Task: estimate the DFT-HSE06 result for a Zn3Mg2Te5(1 0 0) slab (space group I-4m2) (8.8 Å slab).
Answer: average nearest-neighbor distance 2.649 angstrom, extent of the slab's atomic coordinates along the surface normal 7.105 angstrom and closest atom–atom distance 2.606 angstrom

Task: estimate the r2SCAN+SOC result for the (010) surface of Pd2B (space group Pnnm) (12.7 Å film).
Answer: electronic density of states near the Fermi level (within about 0.2 eV) 0.295 states/eV per atom

Task: estimate the DFT-r2SCAN result for the (111) surface of L12 Pt3Sn (space group Pm-3m) (6.9 Å film).
Answer: electronic density of states near the Fermi level (within about 0.2 eV) 0.821 states/eV per atom

Q: What does MACE-MPA-0 (machine-learned potential) give for Sc(Zn) in IGZO (InGaZnO4) (space group R3m) (on 1 of 4 sublattice sites)?
A: The energy of substitution is -4.35 eV.

Task: estimate the HISS result for ScY3Ge8 (space group C222) (remark: doubtful: it includes the strain energy of another functional's geometry).
Answer: ΔE_mix vs. I41/amd YGe2 and I41/amd ScGe2 13.66 meV per atom

Task: estimate the DFT-HSE06 result for a Fe2Na2OSe2(1 0 0) slab (space group I4/mmm) (4.0 Å slab) (remark: doubtful).
Answer: electron affinity χ 2.45 eV

As measured, Nb4Ba5O15 (P-3m1) has a volume of 14.28 Å³/atom (298 K, diffraction).
Q: What does MACE-MPA-0 (machine-learned potential) give for hexagonal perovskite Nb4Ba5O15?
A: The V/N is 15.1 A^3/atom.

Task: estimate the PET-OMat-S (machine-learned potential) result for Ga(Ca)^{0} in Ga4CoCa (space group Pmma) (24-atom supercell, referenced to the pure elements).
Answer: defect formation energy 1.80 eV

Q: What does PBEsol+DMFT give for S substituting for O (site 2 of 2) in Ba2CaRuO6 (space group I4/m) (1 in 18) (remark: not the ground state)?
A: The long-time d-shell moment in the paramagnet (maximum over sites) is 1.970 Bohr magnetons and the maximum instantaneous local moment of a d shell is 2.393 Bohr magnetons.

Task: estimate the MS-PBEl result for a neutral Al-on-Pt antisite in RhPtAl2 (space group Cmmm) (32-atom cell).
Answer: electronic density of states near the Fermi level (within about 0.4 eV) 0.319 states/eV per atom

Q: What does DFT-HSE06 give for a CuIrZr(1 0 0) slab (space group Cmcm) (6.3 Å slab)?
A: The electronic density of states near the Fermi level (within about 0.2 eV) is 0.465 states/eV per atom.

Task: estimate the DFT-r2SCAN result for Se(S)^{0} (site 2 of 5) in a sheet of SnHf2S5Se (27-atom supercell, referenced to the pure elements).
Answer: defect formation energy 0.22 eV